Simulation summary

1. NaMnSb(100) (P4/nmm), thickness t = 6.5 Å: PBEsol (remark: not the ground state) net magnetic moment 1.0 μB/atom
2. B3AlP2As2 (Cm), (010) surface, 8.5 Å film: PBE electron affinity 4.7 eV
3. BaSrAl2As2 (Pm), neutral aluminum vacancy (VAl) (site 1 of 2), supercell size: 24 atoms, reference: pure elements: PBE+D3 (remark: doubtful) formation energy 0.1 eV
4. ScHf3 (P63/mmc): PBEsol density of states within about 0.2 eV of the Fermi level 0.740 states/eV per atom
5. 6H-CdI2 (P3m1), ultrathin sheet, number of layers: 4: PBE+D3(BJ) electron affinity 4.0 eV
6. TaWMo (I4mm), neutral tungsten vacancy (VW), periodic cell with 27 atoms: r2SCAN mean outward shift of the defect site's first shell of neighbours -0.024 Å, largest shift of a host atom 0.081 Å
7. NaTh3 (Pm-3m), sodium-site zirconium (ZrNa), 1 in every 8 substituted: r²SCAN+SOC density of states within about 0.4 eV of the Fermi level 1.334 states/eV per atom
8. monoclinic Ga2O3(100), thickness t = 11.9 Å: HSE06@PBE electron affinity 4.4 eV; vs observed: electron affinity 4 eV (single crystal, (100) face, photoemission spectroscopy)
9. IrPt2Cu3 (P3m1), platinum-site gallium (GaPt) (next to 6 Cu and 6 Pt), 25% Ga substitution: PBE (remark: doubtful: the k-mesh, or the interpolation on it, may be too coarse) net spin moment of the cell 0.733 μB, largest spin moment on one atom 0.417 μB
10. C11b NbSi2 (I4/mmm), (001) surface, 16.4 Å film: r2SCAN work function 4.2 eV; vs observed: NbSi2 (P6222): work function 4.2 eV
11. RhCo (P-6m2): PET-OMat-S (machine-learned potential) bulk modulus 141 GPa
12. Co5AgPd (P21/m): EAM (force field) volume 13 Å³/atom